DFT results

In3GaAs2Sb2 (Pmm2) by r²SCAN (remark: without LO-TO splitting) -> ω_max(Γ) 223 cm^-1
KAgCaSeS (P-1) by GGA-PBEsol (remark: without LO-TO splitting) -> ω_max(Γ) 346 cm^-1
InAl4P5 (R3m) by LDA -> volume per atom 21 Å3/atom
CaZn2In (P4/mmm) by HSE -> E_f -0.1 eV atom⁻¹
TaAu (P4/nmm) by WC -> calculated bandgap energy 0.0 eV
ordered Cs1.5Na1.5As (R-3m) by N12-SX -> effective mass of electrons 0.16 m₀
Ti3Mo3N4 (P4mm) by GGA-PBEsol -> density 7.496 g/cm³, average nearest-neighbor distance 2.074 Å, lattice constant a 2.952 Å, c 12.40 Å, ⟨d⟩ from the Ti site to its 5 NNs 2.086 Å
AgScSnO4 (I-4) by LDA (remark: doubtful: it includes the strain energy of another functional's geometry) -> E_f -1.9 eV atom⁻¹
antiperovskite Ca3AuN, uniaxially strained by -1.2% along [001] by optB88-vdW -> lowest optical-branch frequency at the BZ center (negative for an imaginary mode) 74.06 cm^-1
In4N2PAs (I-4), (001) in-plane biaxial strain of +3%, no out-of-plane cell relaxation by r²SCAN -> lowest optical-branch frequency at the BZ center (negative for an imaginary mode) 77.15 cm^-1
Co2AgAl (P3m1), +2% uniaxial strain along [1-100] by SevenNet-l3i5 (machine-learned potential) -> lowest optical-branch frequency at the BZ center (negative for an imaginary mode) 58.24 cm^-1
MoPd2 (Immm) by TM -> volume per atom 15 Å3/atom
NaBa2TlI6 (R3) by r²SCAN -> effective mass of electrons 0.96 m₀
beta-cristobalite silicon dioxide (I-42d), (001) biaxial strain, ε = +1.6% by non-SCC DFTB (tight binding) -> volume per atom 14 Å3/atom; vs lab value: unstrained SiO2 (P3221): volume 12.56 Å³/atom (diffraction)
ScZr3Ge2 (P-4m2) by MS0 -> E_f -0.7 eV atom⁻¹
VW2 (C2/m) by r²SCAN -> volume per atom 15 Å3/atom
In4GaPAs4 (R3m) by PET-MAD-S 1.6 (machine-learned potential) -> volume per atom 27 Å3/atom
HgZn4SSe4 (R3m), (10-10) in-plane biaxial strain of +1%, no out-of-plane cell relaxation by MACE-MPA-0 (machine-learned potential) (remark: without LO-TO splitting) -> ω_max(Γ) 286 cm^-1
Li3MoO3F3 (R3) by GGA-PBEsol -> volume per atom 10 Å3/atom
ZnNiO2 (Pmmm) by GGA-PBEsol -> E_f -1.0 eV atom⁻¹
BaMgAsH (P3m1) by r²SCAN+D3(BJ) -> direction-averaged optical dielectric constant 7.185, n_avg (long-wavelength limit, mean over directions) 2.680, birefringence Δn (ne − no) -0.092
BI3 (P63/m), at 8 GPa by LDA (remark: without LO-TO splitting) -> ω_max(Γ) 730 cm^-1
PtPdTe3Se (Cm) by PBEsol+DMFT -> largest screened d-shell local moment in the paramagnetic phase 0.048 Bohr magnetons, maximum instantaneous local moment of a d shell 0.871 Bohr magnetons, mass enhancement factor 1.019
LaNiO2 (P4/mmm), (001) biaxial strain, ε = -0.8% by r²SCAN -> net spin moment 0.2 μB per atom